Compound; Space group; System; Theory; Remark; Result; experiment
δ-AuSn; P63/mmc; -; rSCAN; -; electronic DOS in a window of about ±0.4 eV centered on the Fermi energy 0.328 states/eV per atom; -
Sc2GeSiO7; Cm; -; SevenNet-l3i5 (machine-learned potential); -; enthalpy of formation -2.85 eV/atom; -
Na10In2Se3S5; P1; -; HSE06@PBE; -; calculated electronic band gap 2.72 eV; -
chalcopyrite CuGaS2 (110) surface; I-42d; 7.5-Å-thick slab; DFT (PBEsol); -; ionization potential (IP) 5.36 eV; -
SbPbBiO6; P312; neutral Sb_i, 27-atom simulation cell; DFT (PBE); -; "total spin magnetic moment of the cell 0.926 μB; maximum spin magnetic moment on a single atom 0.054 μB"; -
BiSb3Se4Te2; Pm; sheet, 2 layers; PBE+D3(BJ); -; cleavage energy 0.42 J m⁻²; -
L10 PdAu; P4/mmm; (110) surface, 10.0 Å film; DFT (PBEsol); -; surface energy σ 1.64 J m⁻²; -
TiSiC2 (11-20) surface; P6_3mc; 6.3-Å-thick slab; DFT (PBEsol); -; "average nearest-neighbor distance ⟨dNN⟩ 1.864 Å; slab thickness between the outermost nuclei 4.924 Å; minimum atomic pair distance r_min 1.785 Å"; -
W3MoO12; P4; F_O (site 4 of 6), dopant: F, 8.33%; DFT (PBEsol); -; "unit-cell edge length a 5.356 Å; c-axis lattice parameter 7.731 Å; avg. dopant–NN distance 2.009 Å"; -
TiRuO4 (100) surface; P-42_1m; 7.0-Å-thick slab; DFT (r2SCAN); -; E_vac − EF 6.49 eV; -
InSb (001) surface; Pa-3; 7.9-Å-thick slab; PET-OMat-S (machine-learned potential); -; surface energy σ 0.25 J m⁻²; -
In3GaSe3S; P3m1; As_S, at a (0001) biaxial strain of -3% (ordered structure's axes), site fraction 1/4; r2SCANh; -; "calculated maximum gap around the Fermi energy 1.304 eV; calculated HOMO-LUMO gap 0.000 eV"; -
VSe2; P-3m1; -; r2SCAN+D3(BJ); -; "unit-cell edge length a 3.326 Å; c-axis lattice parameter 6.172 Å; theoretical density 5.865 g/cm³; average nearest-neighbor distance ⟨dNN⟩ 2.468 Å; mean layer spacing 6.172 Å"; a = 3.354, c = 6.097 Å (1T, single crystal, 300 K, synchrotron X-ray diffraction)
Al2CS (11-20) surface; R3m; 3.5-Å-thick slab; r2SCAN+D3(BJ); -; ionization potential (IP) 5.02 eV; -
Fe3Co2 (0001) surface; R-3m; 8.2-Å-thick slab; CHGNet 0.3.0 (machine-learned potential); -; surface energy σ 1.58 J m⁻²; -
MnAu2; I4/mmm; (001) surface, 13.0 Å film; DFT (PBEsol); -; "electronic DOS in a window of about ±0.2 eV centered on the Fermi energy 0.502 states/eV per atom; spin polarization near the Fermi level -41.53 %; maximum spin magnetic moment on a single atom 3.797 μB"; -
CrCdSTe; P3m1; -; DFT (PBE); -; "electronic DOS in a window of about ±0.2 eV centered on the Fermi energy 0.554 states/eV per atom; mean Fermi velocity ⟨vF⟩ 3.442 10⁵ m/s; spin polarization near the Fermi level 2.92 %; maximum spin magnetic moment on a single atom 3.300 μB"; -
LaB2O4Cl; P-1; -; DFT (PBEsol); -; enthalpy of formation -2.79 eV/atom; -
CdHgS2 (11-20) surface; R3m; 8.4-Å-thick slab; DFT (PBE); -; "average nearest-neighbor distance ⟨dNN⟩ 2.505 Å; slab thickness between the outermost nuclei 6.766 Å; minimum atomic pair distance r_min 2.492 Å"; -
Mg2TiSiO6; R3; neutral Ti vacancy, 40-atom cell; DFT (r2SCAN); -; "total spin magnetic moment of the cell 4.002 μB; maximum spin magnetic moment on a single atom 0.594 μB"; -
SiH; P-3m1; -; hybrid DFT (HSE06); -; "calculated maximum gap around the Fermi energy 2.932 eV; calculated HOMO-LUMO gap 2.932 eV"; -
ZrS2; -; neutral Vac_Zr in a sheet, -0.75% in-plane biaxial strain, 36-atom supercell, S-rich conditions; MACE-MPA-0 (machine-learned potential); -; E_form 3.47 eV; -
2H-WTe2; -; ultrathin sheet, 4 layers thick; revPBE; -; electron band mass 0.45 mₑ; -
HfTa2Nb4N7; C2/m; Pb_Ta, 1/6 substitution; DFT (PBE); -; "unit-cell edge length a 10.38 Å; lattice parameter b 3.146 Å; c-axis lattice parameter 9.706 Å; average distance from the dopant site to its 6 nearest neighbors 2.415 Å; relative change in mean atomic volume 2.962 %"; -
M-YTaO4; C2/c; -; DFT (PBE); -; "unit-cell edge length a 7.030 Å; lattice parameter b 11.07 Å; c-axis lattice parameter 5.095 Å"; b = 10.922 Å (powder X-ray diffraction, on the paper's own axes)
orthorhombic TiNiSi; Pnma; (100) surface, 12.3 Å film; PBE+rVV10L; doubtful: it includes the strain energy of another functional's geometry; surface energy σ 2.96 J m⁻²; -
ReSTe; I-4m2; neutral Re-on-S antisite, 24-atom cell, from the pure elements; DFT (r2SCAN); -; E_form 5.14 eV; -
TaNb2Ru9 (0001) surface; P-3m1; 6.7-Å-thick slab; PW91; doubtful: it includes the strain energy of another functional's geometry; surface energy σ 2.42 J m⁻²; -
BiSbSeTe2; P2_1/m; ultrathin sheet, 2 layers thick; PBE+D3(BJ); -; "average nearest-neighbor distance ⟨dNN⟩ 2.981 Å; height difference Δz between the highest and lowest atoms 17.08 Å; mean layer spacing 9.913 Å"; -
ZrTiN2O; Cc; neutral Vac_N (site 2 of 2), 30-atom simulation cell; DFT (PBE); -; "mean outward NN displacement Δr around the defect 0.108 Å; maximum displacement of a host atom from its unrelaxed position 0.143 Å"; -
luzonite-type InGa3P4; P-43m; -; GLLB-SC; -; electron band mass 0.17 mₑ; -
K3SbSe4; R3c; -; DFT (r2SCAN); -; enthalpy of formation -1.03 eV/atom; -